Computed values

[PET-OMat-S (machine-learned potential)] Ga4TeSeS2 (Pm) (remark: without LO-TO splitting): highest Γ-point phonon frequency = 341 cm^-1
[MACE-MPA-0 (machine-learned potential)] InAlO3 (Imma) (remark: without LO-TO splitting): highest Γ-point phonon frequency = 677 cm^-1
[MACE-MPA-0 (machine-learned potential)] CaPbHf2O6 (Amm2) (remark: without LO-TO splitting): highest Γ-point phonon frequency = 748 cm^-1
[GFN1-xTB (tight binding)] PbTe (P63/mmc), biaxially strained by -4.5% in the (0001) plane, cell otherwise fixed (remark: without LO-TO splitting): highest Γ-point phonon frequency = 182 cm^-1 [measured: unstrained PbTe (rocksalt, Fm-3m): highest zone-centre phonon = 25.81 cm⁻¹ (single crystal, 100 K, inelastic neutron scattering)]